| formula | symmetry | system | method | remark | result | lab value |
|---|---|---|---|---|---|---|
| PbTi$_2$HfO$_6$ | P4/mmm, tetragonal | - | r2SCAN+rVV10 | - | computed band gap 0.00 eV | - |
| B2 PdCu | - | - | MACE-MPA-0 (machine-learned potential) | - | volume 13.8 Å³/atom | volume = 13.34 Å³/atom (diffraction) |
| NaLiS2 | P3m1 | - | GGA-PBE | - | hole mass (harmonic mean over directions) 1.346 m_e | - |
| HfVO$_4$ | Pmn2$_1$, orthorhombic | - | GGA-PBEsol | doubtful | shortest distance from V to another atom 1.760 Å | - |
| RbSnBr$_2$I | P4/mmm, tetragonal | - | PET-OMAD-S (machine-learned potential) | - | shear modulus (Hill average) 6.94 GPa; Young's modulus (Hill average) 18.51 GPa; elastic constant C11 48.34 GPa; elastic constant C12 5.85 GPa; elastic constant C13 3.82 GPa; elastic constant C33 43.09 GPa | - |
| Sn$_2$PtSSe$_5$ | - | 2D sheet, biaxial in-plane strain ε = +4.5% | DFT-LDA | - | computed smallest direct gap 1.235 eV | - |
| zinc-blende CdTe | F-43m | +2.4% uniaxial strain along [111] | r²SCAN | - | lattice constant a 6.582 Å; density 5.594 g/cm³; mean distance to the nearest neighbour 2.846 Å; shortest distance from Te to its first shell of neighbours 2.846 Å; longest distance from Te to its first shell of neighbours 2.864 Å; mean transverse strain -0.670 % | unstrained CdTe (cubic, F-43m): density = 5.87 g/cm³ (300 K); unstrained CdTe (zincblende, F-43m): a = 6.48 Å (300 K) |
| ordered Ta$_{0.5}$Nb$_{0.5}$P | Imm2, orthorhombic | ε_[010] = -1%, uniaxial | MACE-MPA-0 (machine-learned potential) | without LO-TO splitting | top optical phonon 313 cm-1 | - |
| Ru$_2$Pb$_3$ | P$\bar{4}$c2, tetragonal | - | GGA-PBE | - | volume 22.0 Å³/atom | - |
| ZrWTe$_8$ | P422, tetragonal | (001) biaxial strain, ε$_∥$ = +3.6%, ε$_⊥$ = 0 | GGA-PBEsol | - | mean distance to the nearest neighbour 2.850 Å; shortest distance from W to its first shell of neighbours 2.839 Å; longest distance from W to its first shell of neighbours 2.839 Å | - |
| 4H-SiC | - | +3.6% shear deformation between [11$\bar{2}$0] and [1$\bar{1}$00] | EDIP (force field) | - | energy relative to the unstrained cell 6.405 meV/atom; shear stress 5.433 GPa | - |
| beta-HScO$_2$ | - | - | GGA-PBEsol | without LO-TO splitting | top optical phonon 2640 cm-1 | - |
| NaLaZr2O6 | Pmma | Pmma order with 33% unlike pairs | r²SCAN | - | energy relative to the Imm2 order -27.14 meV/atom | - |
| delta-HfN | - | - | WC | - | density of states within about 0.2 eV of the Fermi level 0.301 states/eV per atom; mean Fermi velocity 10.97 10⁵ m/s | - |
| LiYPCl | R3m, rhombohedral | (0001) biaxial strain, ε$_∥$ = +2.25%, ε$_⊥$ = 0 | AM05 | - | computed smallest direct gap 2.402 eV | - |
| WVS4 | No. 187 | - | PBE+D3(BJ) | - | energy of formation -0.97 eV/atom | - |